Computed values

DFT-r2SCAN run on ordered Sr₀.₅Ca₀.₅GeN in #99, periodic 1/1 multilayer finished: volume per atom = 17 Å^3/atom
rev-vdW-DF2 run on B2 PdCu finished: volume per atom = 13 Å^3/atom [experimental value: volume = 13.34 Å³/atom (diffraction)]
DFT-r2SCAN run on WCr₅ in #65 finished: volume per atom = 12 Å^3/atom
DFT-r2SCAN run on Hf2Zr3Rh in R-3m finished: volume per atom = 21 Å^3/atom
SevenNet-l3i5 (machine-learned potential) run on hcp metallic silver in #194 finished: volume per atom = 18 Å^3/atom [experimental value: volume = 17.81 Å³/atom (diffraction)]
DFT-r2SCAN run on Nb₃Si in #59 finished: volume per atom = 17 Å^3/atom [experimental value: Nb3Si (Pm-3m): volume = 18.79 Å³/atom (diffraction)]
rVV10 run on TaSeS in #8 finished: volume per atom = 22 Å^3/atom
HISS run on MoPtSi in #62 finished: volume per atom = 14 Å^3/atom
DFT-r2SCAN run on NbPt₂ in #71 finished: volume per atom = 16 Å^3/atom [experimental value: volume = 15.60 Å³/atom (diffraction)]
rVV10 run on NbSe₂H in #160 finished: volume per atom = 17 Å^3/atom
DFT-r2SCAN run on TiCo₂P₂ in #164 finished: volume per atom = 13 Å^3/atom
DFT-r2SCAN run on Ta₂W in #123 finished: volume per atom = 17 Å^3/atom
DFT-PBEsol run on ordered Sn₀.₅Si₀.₅O₂ in #119 finished: volume per atom = 11 Å^3/atom
PET-MAD-S 1.6 (machine-learned potential) run on SrPt₂GeSi in #129 finished: volume per atom = 19 Å^3/atom
PET-OMat-S (machine-learned potential) run on HfZrNi2Au2Si4 in P-4m2, 2 + 2 superlattice finished: volume per atom = 15 Å^3/atom
HSE03 run on Sr2Ag2Pd2ZnGe3 in P-4m2, 1 + 1 superlattice finished: volume per atom = 21 Å^3/atom
PET-MAD-S 1.6 (machine-learned potential) run on chalcopyrite CuGaTe2 in I-42d finished: volume per atom = 27 Å^3/atom
DFT-PBEsol run on Ni2TeSe6 in P-31m finished: volume per atom = 20 Å^3/atom
DFT-PBEsol run on ordered ScCu₂Al₁.₅Ga₁.₅ in #191, periodic 1/1 multilayer finished: volume per atom = 15 Å^3/atom
PET-OMat-S (machine-learned potential) run on cubic niobium-three-tin finished: volume per atom = 19 Å^3/atom [experimental value: volume = 18.42 Å³/atom (diffraction)]
PET-OMAD-S (machine-learned potential) run on Ca₄Pt₄AlCd in #59, periodic 2/2 multilayer finished: volume per atom = 21 Å^3/atom
MACE-MPA-0 (machine-learned potential) run on Pd₃Pt₃Cu₄ in #10, periodic 1/1 multilayer finished: volume per atom = 14 Å^3/atom
DFT-PBEsol run on Sc₂SeSF₂ in #11, periodic 4/4 multilayer finished: volume per atom = 14 Å^3/atom
EAM (force field) run on CoNiCu₂ in #44 finished: volume per atom = 11 Å^3/atom